| Compound | Symmetry | System | Functional | Result | measured |
|---|---|---|---|---|---|
| SrAlB2O6 | R-3 | - | AM05 | density of states within about 0.2 eV of the Fermi energy 0.968 states/eV per atom | - |
| wurtzite InSb | P6$_{3}$mc | -1.2% uniaxial strain along [0001] | MS-PBEl | calculated E$_{gap}$ 0.00 eV | unstrained InSb (zinc blende, F-43m): band gap = 0.17 eV (300 K, FTIR transmittance) |